PET-OMat-S (machine-learned potential) predicts that TaAlW5Mo in R3m has a mean atomic volume of 16 Å³ per atom.

SevenNet-l3i5 (machine-learned potential) predicts that TiPdSi2 in Pmc21 (remark: doubtful: it relaxed to a cell whose proportions differ from the given one's by over 8%) has a mean atomic volume of 15 Å³ per atom.

DFT (PBE) predicts that MnGe4Se2Te3 in I4mm (+1% uniaxial strain along [001]) has a mean atomic volume of 25 Å³ per atom.

DFT (PBE) gives Ba2ZrNbO6 in P4/mmm a mean atomic volume of 15 Å³ per atom.

r2SCAN meta-GGA predicts that Sr2SnPbO6 in P4/mmm has a mean atomic volume of 14 Å³ per atom.

DFT (PBEsol) gives melilite-type Sr2MgGe2O7 (+1% uniaxial strain along [001]) a mean atomic volume of 15 Å³ per atom.

DFT-LDA predicts that MnRh3B2C2 in P-6m2 (-2.4% uniaxial strain along [0001]) has a mean atomic volume of 9 Å³ per atom.

When LiMgPtSn (F-43m) is measured, the volume is 16.36 Å³/atom (diffraction). DFT (PBEsol) gives LiMgPtSn in F-43m a mean atomic volume of 17 Å³ per atom.

DFT (PBE) gives PrMn3FeB in P6/mmm a mean atomic volume of 14 Å³ per atom.

In the lab, Ta2O5 (Pmmm) shows a volume of 12.73 Å³/atom (diffraction). PET-OMat-S (machine-learned potential) gives Ta2O5 in I4/mmm a mean atomic volume of 19 Å³ per atom.

r2SCAN meta-GGA gives ordered RbO3I0.5Br0.5 in R3m (+1.5% biaxial strain in the (10-10) plane) a mean atomic volume of 19 Å³ per atom.

PBE+D3(BJ) predicts that AsSbSeTe2 in R3m has a mean atomic volume of 27 Å³ per atom.

DFT (PBE) gives Cs2CaSnBr6 in P4/mmm (at 1 GPa) a mean atomic volume of 38 Å³ per atom.

Experiment gives unstrained P (Cmce) a volume of 19.03 Å³/atom (293 K, diffraction). optB86b-vdW gives phosphorus in Cmce (+2.4% biaxial strain in the (010) plane) a mean atomic volume of 20 Å³ per atom.

PBE+D3(BJ) gives ScTaBi2Cl2 in P2/m a mean atomic volume of 24 Å³ per atom.

DFT-LDA predicts that Ti3VSi8 in Amm2 has a mean atomic volume of 13 Å³ per atom.